When TlAlBi2 in P4/mmm is calculated with DFT (PBE), the crystallographic density D_x is 9.236 g cm⁻³, the mean nearest-neighbor separation is 3.428 angstrom, the lattice parameter a is 4.848 angstrom, the unit cell dimension c is 4.967 angstrom and the mean Al-site bond distance (CN = 12) is 3.456 angstrom.
When Au2SnTe4Zn in I-42m, No. 121 (strained +3.38% in shear between [110] and [001]) is calculated with MACE-MPA-0 (machine-learned potential), the ΔE vs. the undeformed cell is 1.526 meV/atom and the tangential stress is 0.445 GPa.
We ran DFT (r2SCAN) on C5Mo6 in C2/m, No. 12 and found that its mean Mo-site bond distance (CN = 5) is 2.180 angstrom.
When Cu2FeSnS4 in I-42m is calculated with DFT (LDA), the average volume per atom is 18.7 Å³ per atom. In the lab, it shows a volume of 19.91 Å³/atom (diffraction).